Calculated properties

CoPtPd₂Si₅ (P3m1), uniaxial strain ∥ [0001]: -1.5% / rev-vdW-DF2 / density of states N(E) averaged over approximately EF ± 0.2 eV 0.394 states/eV per atom
Mg₂Cu₃SbO₆ (R3̄c), (101̄0) biaxial strain, ε = -2.4% / r²SCAN / a 5.388 Å / lattice parameter c 33.63 Å / mass per unit volume 5.508 g/cc / mean NN distance 1.861 Å / min. Cu–1NN distance 1.811 Å / first-shell Cu bond distance (max.) 1.811 Å; vs observed: unstrained Mg2Cu3SbO6 (R-3c): a = 5.344, c = 34.327 Å
Mn₄C (Pm3̄m) / HSE / net spin moment 3.28 μB per atom
WMo₂Se₆ (P6̄m2) / HSE06+D3 / a 3.264 Å / lattice parameter c 20.26 Å / mass per unit volume 7.550 g/cc / mean NN distance 2.509 Å / min. W–1NN distance 2.514 Å / first-shell W bond distance (max.) 2.514 Å